Simulation summary

- Sr2Sn2Bi (Cmmm): PBEsol atomic volume 32.5 Å³/atom
- LaNi2SbC (Cmcm): MACE-MPA-0 (machine-learned potential) atomic volume 17.1 Å³/atom
- Sn2Si5C (I-4): HSE06 atomic volume 19.7 Å³/atom
- Yb3AuIn3Ge2 (P-62m): PET-OMat-S (machine-learned potential) atomic volume 22.5 Å³/atom; vs lab value: volume = 22.77 Å³/atom (293 K, diffraction)
- LiMnZrS4 (Imma): MACE-MPA-0 (machine-learned potential) atomic volume 20.7 Å³/atom
- CoNi3Pt4 (P1): SevenNet-l3i5 (machine-learned potential) atomic volume 13.4 Å³/atom
- Mg2HfTiO6 (R3): PBEsol atomic volume 10.7 Å³/atom
- orthorhombic LaGaO3 (Pnma): MACE-MPA-0 (machine-learned potential) atomic volume 12.2 Å³/atom; vs lab value: volume = 11.78 Å³/atom (diffraction)
- MgSc2In (C2/m): BEEF-vdW atomic volume 22.7 Å³/atom
- Sc3Rh2Pt (P4/mmm): PBEsol atomic volume 16.6 Å³/atom
- Mo3FeS4 (P-1): MACE-MPA-0 (machine-learned potential) atomic volume 16.7 Å³/atom; vs lab value: volume = 16.79 Å³/atom (diffraction)
- NiCu (P6_3/mmc): PET-OMat-S (machine-learned potential) atomic volume 11.2 Å³/atom